Calculated properties

Calculations on Sr2GaSbO6 in I4/m with PET-OMAD-S (machine-learned potential) yield an average volume per atom of 12.2 Å^3/atom.
With GGA-PBEsol, we obtain for GaN in R3m an average volume per atom of 11.4 Å^3/atom. Measurements on GaN (P63mc) find a volume of 11.52 Å³/atom (diffraction).
With AM05, we obtain for TiPd2Sn in I4/mmm an average volume per atom of 16.1 Å^3/atom.
With GGA-PBEsol, we obtain for Cs6OTeS in P3m1 an average volume per atom of 38.1 Å^3/atom.
Calculations on chalcopyrite CuGaS2 in I-42d with DFT-LDA yield an average volume per atom of 18.0 Å^3/atom. Measurements on it find a volume of 18.75 Å³/atom (diffraction).
With r²SCAN, we obtain for Ca2ZnSi in Amm2 an average volume per atom of 25.2 Å^3/atom.
Calculations on NiAl7 in C2/m with EAM (force field) yield an average volume per atom of 16.0 Å^3/atom.
Calculations on SrPdSn2Si in I4mm with HSE yield an average volume per atom of 23.3 Å^3/atom.
With r²SCAN, we obtain for Hf2Nb2CN3 in Pmm2 an average volume per atom of 11.4 Å^3/atom.
With GGA-PBEsol, we obtain for ScAu5 in F-43m an average volume per atom of 18.3 Å^3/atom.
With rVV10, we obtain for Bi3SbS4Te2 in Cm an average volume per atom of 29.1 Å^3/atom.
Calculations on Ba3Hf3Sb2P4 in P-1 with optPBE-vdW yield an average volume per atom of 27.3 Å^3/atom.
Calculations on Pt2Fe5Pd in I4/mmm with r²SCAN yield an average volume per atom of 13.5 Å^3/atom.
Calculations on BaMgSbH in P3m1 with optB88-vdW yield an average volume per atom of 26.0 Å^3/atom.
With optB88-vdW, we obtain for Na2CuAs in Cmcm an average volume per atom of 21.2 Å^3/atom.
Calculations on Cs3AgAuI in I4/mmm with GGA-PBEsol yield an average volume per atom of 40.8 Å^3/atom.
Calculations on KO in P4_2/mnm with WC yield an average volume per atom of 21.7 Å^3/atom. In experiments on KO (Cmce), the volume is 19.10 Å³/atom (diffraction).
With r²SCAN, we obtain for CuAl3P2S2 in P-4m2 an average volume per atom of 19.4 Å^3/atom.
With r²SCAN, we obtain for BSiSbN4 in R3 an average volume per atom of 14.6 Å^3/atom.
With PET-OMAD-S (machine-learned potential), we obtain for Sc2GeS in R-3m an average volume per atom of 18.7 Å^3/atom.
Calculations on YHfNi4Ga2 in P-6m2 with AM05 yield an average volume per atom of 14.8 Å^3/atom.
With r²SCAN, we obtain for AgAl4 in I4/mmm an average volume per atom of 16.2 Å^3/atom.
With PET-OMat-S (machine-learned potential), we obtain for TiVPd2Si4 in P4/mmm an average volume per atom of 13.9 Å^3/atom.
Calculations on NbVB4 in Pmmm (1 + 1 superlattice) with GGA-PBEsol yield an average volume per atom of 8.4 Å^3/atom.